Computed values

Within HSE06@PBE, tetragonal Zn2MgTe3 in I-4m2, #119 is found to have a computed smallest direct gap of 2.388 eV.

rhombohedral Ni4CaSb2 in R-3m, #166 was studied in HISS, where its volume equals 16.9 Å³ per atom.

monoclinic Al3In2Sc2N7 in Cm, #8 (ε_[010] = -1.6%, uniaxial) was studied in HSE06, where its computed smallest direct gap equals 3.481 eV.

Within PBEsol+SOC, tetragonal Pt3GdGe in P4mm, #99 is found to have a net moment of 1.39 μB per atom.

Within PBEsol, Hg3Zn4Te7 in R3m (-4.5% biaxial strain in the (0001) plane) is found to have an energy relative to the unstrained cell of 35.00 meV/atom and a mean in-plane stress, positive in tension of -4.157 GPa.

Within PET-OMAD-S+D3(BJ) (machine-learned potential), monoclinic Bi2AsSe2 in C2/m, #12 (at 6 GPa) is found to have a volume of 22.9 Å³ per atom.

trigonal Sn3ZrS5Te3 in P3m1, #156 (at 1 GPa) was studied in HSE06+D3(BJ), where its computed band gap equals 0.00 eV.

Np in P4/nmm was studied in LDA, where its density of states within about 0.2 eV of the Fermi level equals 2.162 states/eV per atom.

YZnAl in P63/mmc was studied in PBEsol, where its volume equals 20.0 Å³ per atom.

trigonal MgTlSbBr6 in P312, #149 was studied in PET-OMAD-S (machine-learned potential), where its energy of formation equals -1.07 eV per atom.

orthorhombic AgMg2F5 in Cmcm, #63 was studied in PET-MAD-S 1.6 (machine-learned potential), where its volume equals 12.3 Å³ per atom.

orthorhombic Al6CuNi2Pt3 in Cmmm, #65 was studied in r2SCAN, where its lattice constant a equals 5.785 Å, its lattice constant b equals 17.47 Å, its lattice constant c equals 3.174 Å, its density equals 9.606 g/cm³, its mean distance to the nearest neighbour equals 2.580 Å and its shortest distance from Ni to its first shell of neighbours equals 2.564 Å.

Within HSE06+D3(BJ), hexagonal Mo3NbS2Se6 in P-6m2, #187 (remark: doubtful: it includes the strain energy of another functional's geometry) is found to have an energy of formation of -0.84 eV per atom.

Within r2SCAN, Co2PtNi in Amm2 (-3% biaxial strain in the (100) plane) is found to have a largest spin moment on one atom of 2.018 μB.

trigonal ordered In0.75Ga0.25P0.75As0.25 in P3m1, #156 was studied in PBEsol, where its energy of formation equals -0.21 eV per atom.

Ni3AuSn2 in P6/mmm (P6/mmm order with 33% unlike pairs) was studied in vdW-DF-cx (remark: doubtful: it includes the strain energy of another functional's geometry), where its energy relative to the P6/mmm order with 67% unlike pairs equals -37.76 meV/atom.

orthorhombic ordered GaTe0.5Se0.5 in Ima2, #46 was studied in HSE06, where its computed smallest direct gap equals 0.514 eV. Experiment gives GaTe0.5Se0.5 (alloy, monoclinic, C2/m) a band gap of 1.8 eV (nanostructure, photoluminescence).

Within r2SCAN, tetragonal CoTaHfSi2 in I-4m2, #119 is found to have a density of states within about 0.2 eV of the Fermi level of 0.473 states/eV per atom, a spin polarisation near the Fermi level of 4.73 % and a largest spin moment on one atom of 1.456 μB.

Within PET-OMat-S (machine-learned potential), orthorhombic ordered ZnS0.25Se0.5Te0.25 in C222, #21 is found to have a shear modulus (Hill average) of 26.91 GPa, a Young's modulus (Hill average) of 69.23 GPa, a Poisson's ratio (Hill average) of 0.286, a longitudinal speed of sound in a polycrystal of 4.244 km/s, a transverse speed of sound in a polycrystal of 2.322 km/s and an elastic Debye temperature of 266.9 K.

monoclinic Ta2PdTe5Se in Cm, #8 was studied in optB86b-vdW, where its density of states within about 0.2 eV of the Fermi level equals 0.251 states/eV per atom.

tetragonal AuIr3 in P4/mmm, #123 was studied in OFR2, where its density of states within about 0.2 eV of the Fermi level equals 0.797 states/eV per atom, its mean Fermi velocity equals 5.293 10⁵ m/s and its energy relative to the I4/mmm structure equals -137.8 meV/atom.

TaNiAgAl in F-43m was studied in vdW-DF3-opt1, where its lowest optical phonon at the zone centre (negative if imaginary) equals 140.9 cm⁻¹.

Within HSE03, tetragonal Mn2TmGe2 in I4/mmm, #139 (biaxially strained by +3% in the (110) plane, cell otherwise fixed) is found to have a computed band gap of 0.00 eV.

cubic carbon dioxide (CO2) in Pa-3, #205 (uniaxial ε_[110] = +3%, ε⊥ = 0) was studied in HSE06+D3, where its mean distance to the nearest neighbour equals 1.162 Å, its shortest distance from O to its first shell of neighbours equals 1.162 Å and its longest distance from O to its first shell of neighbours equals 1.162 Å.